First-principles data

formula & space group & method & volume V after geometry optimisation with a machine-learned force field [A^3/atom] & formation energy from a machine learning potential at its own optimized geometries [eV atom⁻¹] & formation energy with respect to competing phases, with relaxations and energies from the same ML interatomic potential [meV per atom] & expt. \\
\hline
hexagonal yttrium trifluoride & #176 & the learned potential PET-MAD, at its own relaxed structure and not DFT's & 13.39 & -4.491 & 16 & YF3 (Pnma): volume = 11.95 Å³/atom (diffraction), formation enthalpy = -1718.8 kJ/mol, or -4.4535 eV/atom (298 K) \\
Cu2TiO5 & C2/c & the learned potential PET-MAD, at its own relaxed structure and not DFT's & 10.07 & -1.437 & 217 & - \\
hexagonal LaFe3Si2 & #191 & the learned potential PET-OMATPES, at its own relaxed structure and not DFT's & 15.67 & -0.316 & 113 & - \\
MgRu3Sb3 & P63/m & the learned potential PET-MAD, at its own relaxed structure and not DFT's & 20.02 & -0.046 & 225 & - \\